Calculated properties

PBEsol predicts that ordered GaP0.5As0.5 (Cm, #8) (ε_biax = -3% in the (100) plane, all other strains zero) has a hole mass (harmonic mean over directions) of 0.183 m_e, an energy relative to the unstrained cell of 25.13 meV/atom and a mean in-plane stress, positive in tension of -6.507 GPa.
HSE06@PBE predicts that LaNaSeTe (R3m, #160) has a calculated band gap of 2.46 eV.
GW (G0W0@PBEsol) predicts that GeSiO4 (Cmmm) (+3% uniaxial strain along [010], other dimensions held) has a calculated smallest direct gap of 4.639 eV.
rVV10 gives Mo3Se5Te3W (P3m1, #156) a volume of 23.2 Å³ per atom.
PBEsol predicts that AlB2N3 (C2/m, #12) has a calculated band gap of 2.87 eV.
RPBE gives Ti3MoRuCo (P4mm) (+0.5% biaxial strain in the (001) plane) a magnetic moment of 0.06 μB per atom.
PBE+U gives CoZnV4O8 (I-4) a largest spin moment on one atom of 2.660 μB.
PET-OMAD-S (machine-learned potential) gives Al2In2N3P (Pmm2, #25) ((001) biaxial strain, ε = +1.5%) a volume of 15.0 Å³ per atom.
PBE predicts that Al5Cu3Ru2 (P4/mmm, #123) (remark: without LO-TO splitting) has a highest zone-center phonon of 381 cm⁻¹.
PBEsol predicts that AlGa2InO6 (P-3m1, #164) ((0001) biaxial strain, ε = +0.5%) (remark: doubtful) has a hole mass (harmonic mean over directions) of 1.866 m_e.
SevenNet-l3i5 (machine-learned potential) gives GeSi5 (P3m1) a formation energy of 0.01 eV per atom.
PET-OMat-S (machine-learned potential) predicts that HfS4V (P-6m2, #187) (remark: doubtful: it includes the strain energy of another functional's geometry) has a formation energy of -1.03 eV per atom.
WC predicts that B2Co3Hf (P6/mmm, #191) (remark: doubtful) has a density of states within about 0.2 eV of the Fermi level of 0.419 states/eV per atom.
PBEsol predicts that Ta2VC3 (C2/m) (Immm order) has a volume of 10.3 Å³ per atom.
AM05 predicts that As2Ga3P (P3m1, #156) has a hole mass (harmonic mean over directions) of 0.112 m_e.
MACE-MPA-0 (machine-learned potential) predicts that As6GeMg3Si2 (P31m, #157) has a bulk modulus of 43 GPa.
HSE06 predicts that 2H-tungsten(IV) selenide has a calculated band gap of 1.31 eV. Experiment gives it a band gap of 1.2 eV (n-type).
PBE predicts that rock-salt indium mononitride (Fm-3m, #225) has a bulk modulus of 159 GPa. Experiment gives it a bulk modulus of 170 GPa.
GFN1-xTB (tight binding) predicts that Co3NiSi8 (I4/mmm, #139) ((001) biaxial strain, ε = +1%) has an energy relative to the unstrained cell of 1.330 meV/atom and a mean in-plane stress, positive in tension of 1.534 GPa.
PBEsol predicts that CaLiPb (P-6m2, #187) has a lowest optical phonon at the zone centre (negative if imaginary) of 49.88 cm⁻¹.
PET-OMAD-S (machine-learned potential) gives Al7As4GaP4 (Pmm2, #25) a shear modulus (Hill average) of 38.66 GPa and a Young's modulus (Hill average) of 99.08 GPa.
PBE gives H2Na2OS (Pm, #6) (remark: doubtful) a hole mass (harmonic mean over directions) of 1.458 m_e.
r2SCAN predicts that BaSnHf2O6 (Pmm2) (+1.6% biaxial strain in the (001) plane, other dimensions held) has an energy relative to the unstrained cell of 7.646 meV/atom and a mean in-plane stress, positive in tension of 5.562 GPa.
PBE gives CNNbTa (P3m1, #156) a density of states within about 0.2 eV of the Fermi level of 0.615 states/eV per atom and a mean Fermi velocity of 3.739 10⁵ m/s.
PBEsol gives a nanosheet of SeTeTi (lattice parameters set to HfSeTe values) a mean distance to the nearest neighbour of 2.636 Å, a height between the outermost atoms of 3.067 Å and a mean distance from the Ti site to its 6 nearest neighbours of 2.681 Å.
PET-OMat-S (machine-learned potential) predicts that AlLa3 (Pm-3m, #221) (lattice parameters set to La3In values) has a lowest optical phonon at the zone centre (negative if imaginary) of 33.17 cm⁻¹.
LDA predicts that O6Pb2SnZr (I4mm, #107) has an energy relative to the Pmm2 order of -18.86 meV/atom.
LDA predicts that Ta4GeC3 (P-43m) has a volume of 15.6 Å³ per atom.
PBEsol predicts that ordered GeS0.5Te0.5 (Pm, #6) has a lattice constant a of 4.176 Å, a lattice constant b of 3.962 Å, a lattice constant c of 5.822 Å, a density of 5.268 g/cm³, a mean distance to the nearest neighbour of 2.566 Å and a β of the conventional cell of 93.70 °.
PET-MAD-S 1.6 (machine-learned potential) predicts that WSe3 (P6/mmm) has a shear modulus (Hill average) of 25.22 GPa, a Young's modulus (Hill average) of 67.61 GPa, an elastic constant C11 of 138.0 GPa, an elastic constant C12 of 41.56 GPa, an elastic constant C13 of 24.31 GPa and an elastic constant C33 of 180.6 GPa.
MACE-MPA-0 (machine-learned potential) gives MoRh3 (Pm-3m, #221) a shear modulus (Hill average) of 167.0 GPa, a Young's modulus (Hill average) of 421.3 GPa, an elastic constant C11 of 472.0 GPa, an elastic constant C12 of 204.9 GPa, an elastic constant C44 of 194.0 GPa and a Poisson's ratio (Hill average) of 0.261.
PET-OMat-S (machine-learned potential) gives tetragonal germanium(IV) oxide a lowest optical phonon at the zone centre (negative if imaginary) of 110.8 cm⁻¹.